Compound; Space group; Case; Theory; Volume V from the PBE functional revised for solids (PBEsol) [A^3/atom]; Energy of formation ΔE_f (GGA-PBEsol) [eV atom⁻¹]; PBEsol max. site moment [μB]; expt.
delafossite cuprous ferrite; R-3m, no. 166; compare: mixture; PBEsol; 10.93; -0.893; 3.35; volume = 11.41 Å³/atom (diffraction), formation enthalpy = -127.3 kcal/mol (single crystal, 298 K)